First-principles data

At the r²SCAN level, Fe3Ge (Pm-3m) (+0.8% biaxial strain in the (001) plane) shows a theoretical density of 8.051 g/cm³, a nearest-neighbor distance averaged over all atoms of 2.589 angstrom, a shortest Fe–neighbor distance in the first coordination shell of 2.589 angstrom, a longest Fe–X distance (X = first-shell neighbor) of 2.613 angstrom and a strain component in the direction normal to (001) of -1.041 %.
At the r²SCAN level, NbRhGe (F-43m) (+1.5% uniaxial strain along [110]) shows a theoretical density of 8.454 g/cm³, a nearest-neighbor distance averaged over all atoms of 2.568 angstrom, a shortest Ge–neighbor distance in the first coordination shell of 2.570 angstrom, a longest Ge–X distance (X = first-shell neighbor) of 2.586 angstrom and a mean ε_trans of -0.451 %.
According to r²SCAN, FeAlGa (Fdd2) has a theoretical density of 6.717 g/cm³, a nearest-neighbor distance averaged over all atoms of 2.481 angstrom, a unit-cell parameter a of 4.572 angstrom, a b of 8.482 angstrom, a c of 7.779 angstrom and a mean Al–neighbor distance (10 nearest neighbors) of 2.570 angstrom.
According to r²SCAN, BaZrN2 (P4/nmm) has a theoretical density of 5.831 g/cm³, a nearest-neighbor distance averaged over all atoms of 2.236 angstrom, a unit-cell parameter a of 4.170 angstrom, a c of 8.403 angstrom and an average Zr-site bond length (5 nearest neighbors) of 2.167 angstrom. As measured, BaZrN2 (P4/nmm) has a = 4.161, c = 8.392 Å (powder, diffraction).
According to r²SCAN, vacancy-ordered double perovskite Rb2SnBr6 (Fm-3m) (+0.75% biaxial strain in the (001) plane) has a theoretical density of 4.080 g/cm³, a nearest-neighbor distance averaged over all atoms of 2.885 angstrom, a shortest Br–neighbor distance in the first coordination shell of 2.618 angstrom, a longest Br–X distance (X = first-shell neighbor) of 2.626 angstrom and a strain component in the direction normal to (001) of -0.773 %.
At the r²SCAN level, Cd2SiO4 (C2/m) shows a theoretical density of 6.965 g/cm³, a nearest-neighbor distance averaged over all atoms of 1.899 angstrom, a unit-cell parameter a of 10.33 angstrom, a b of 2.940 angstrom, a c of 5.638 angstrom and an angle β between the conventional lattice vectors a and c of 118.1 deg.
At the r²SCAN level, Mn2FeCoNi8 (Fmmm) (remark: not the ground state) shows a theoretical density of 8.610 g/cm³, a nearest-neighbor distance averaged over all atoms of 2.480 angstrom, a unit-cell parameter a of 5.090 angstrom, a b of 6.866 angstrom, a c of 15.32 angstrom and a mean Co–neighbor distance (12 nearest neighbors) of 2.484 angstrom.
According to GGA-PBEsol, AgAlC4P2N2 (Cmm2) has a theoretical density of 1.674 g/cm³, a nearest-neighbor distance averaged over all atoms of 1.496 angstrom, a unit-cell parameter a of 8.537 angstrom, a b of 9.809 angstrom, a c of 6.463 angstrom and an average Al-site bond length (4 nearest neighbors) of 1.967 angstrom.
At the r²SCAN level, AlGa3O4 (C2) shows a theoretical density of 4.714 g/cm³, a nearest-neighbor distance averaged over all atoms of 1.909 angstrom, a unit-cell parameter a of 5.098 angstrom, a b of 8.245 angstrom, a c of 5.101 angstrom and an angle β between the conventional lattice vectors a and c of 99.57 deg.
According to GGA-PBEsol, K3RbAu2Sb2 (Pm) has a theoretical density of 5.182 g/cm³, a nearest-neighbor distance averaged over all atoms of 3.100 angstrom, a unit-cell parameter a of 6.447 angstrom, a b of 6.487 angstrom, a c of 6.727 angstrom and an angle β between the conventional lattice vectors a and c of 106.8 deg.
According to HSE, CsKCl2 (R-3m) has a theoretical density of 1.807 g/cm³, a nearest-neighbor distance averaged over all atoms of 3.012 angstrom, a unit-cell parameter a of 5.241 angstrom, a c of 28.16 angstrom and an average K-site bond length (2 nearest neighbors) of 2.831 angstrom.
According to r²SCAN, La4Ru4SiGe3 (I4mm) has a theoretical density of 7.565 g/cm³, a nearest-neighbor distance averaged over all atoms of 2.665 angstrom, a unit-cell parameter a of 6.103 angstrom, a c of 14.21 angstrom, a mean Ge–neighbor distance (4 nearest neighbors) of 2.518 angstrom and a mean Si–neighbor distance (4 nearest neighbors) of 2.423 angstrom.
At the r²SCAN level, GeSn4C (Cm) shows a theoretical density of 6.016 g/cm³, a nearest-neighbor distance averaged over all atoms of 2.306 angstrom, a unit-cell parameter a of 13.77 angstrom, a b of 4.132 angstrom, a c of 5.988 angstrom and an angle β between the conventional lattice vectors a and c of 115.0 deg.
At the r²SCAN level, LaPt2Mg2 (P4/mmm) shows a theoretical density of 9.029 g/cm³, a nearest-neighbor distance averaged over all atoms of 2.788 angstrom, a unit-cell parameter a of 4.250 angstrom, a c of 5.882 angstrom and an average Mg-site bond length (4 nearest neighbors) of 2.662 angstrom.
At the GGA-PBEsol level, WV3N4 (P3m1) shows a theoretical density of 7.603 g/cm³, a nearest-neighbor distance averaged over all atoms of 1.873 angstrom, a unit-cell parameter a of 2.984 angstrom, a c of 11.12 angstrom and an average V-site bond length (4 nearest neighbors) of 1.892 angstrom.
At the r²SCAN level, TiW2C2 (Immm) shows a theoretical density of 12.44 g/cm³, a nearest-neighbor distance averaged over all atoms of 2.109 angstrom, a unit-cell parameter a of 3.017 angstrom, a b of 4.282 angstrom, a c of 9.083 angstrom and an average W-site bond length (4 nearest neighbors) of 2.124 angstrom.